Simulation summary

PET-OMat-S (machine-learned potential) gives WFe₂B₄ (Immm, No. 71) an incompressibility of 294 GPa.

DFT-LDA predicts that BaCaSn2O6 (P4/mmm) has an incompressibility of 170 GPa.

DFT (PBE) gives half-Heusler TiNiSi an incompressibility of 162 GPa.

SevenNet-l3i5 (machine-learned potential) predicts that CdSc2SnO6 (P-6m2) has an incompressibility of 126 GPa.

SevenNet-0 (machine-learned potential) gives TiCoNiSi₆ (P3m1, No. 156) an incompressibility of 156 GPa.

PET-MAD-S 1.6 (machine-learned potential) predicts that InAl₂P₂Sb (P3m1, No. 156) has an incompressibility of 64 GPa.

In the lab, GeTe (R3m) shows a bulk modulus of 35 GPa (synchrotron powder XRD in a diamond anvil cell). RPBE gives α-GeTe an incompressibility of 24 GPa.

As measured, unstrained TiN (Fm-3m) has a bulk modulus of 277 GPa. WC predicts that rock-salt TiN (Fm3̄m, No. 225) (using the GaN cell parameters) has an incompressibility of 267 GPa.

DFT (PBE) gives PbSrHf₂O₆ (Pmm2, No. 25) an incompressibility of 136 GPa.

DFT (r2SCAN) predicts that Li₃SbTe₄ (P4̄3m, No. 215) has an incompressibility of 6 GPa.

PET-MAD-S 1.6 (machine-learned potential) gives Cs₂PtH₃F₃ (Fmm2, No. 42) an incompressibility of 18 GPa.

PET-OMat-S (machine-learned potential) predicts that ordered LaPd₂Ga₁.₅Al₁.₅ (P6/mmm, No. 191) has an incompressibility of 101 GPa.

MACE-MPA-0 (machine-learned potential) gives Ti₂NbN₃ (C2/m, No. 12) an incompressibility of 267 GPa.

MACE-MPA-0 (machine-learned potential) gives MgZnO2 (Pmc21) an incompressibility of 125 GPa.

rSCAN gives PbNbO₃ (Pm3̄m, No. 221) an incompressibility of 196 GPa.

MACE-MPA-0 (machine-learned potential) predicts that MnCoNi₆ (P4/mmm, No. 123) has an incompressibility of 194 GPa.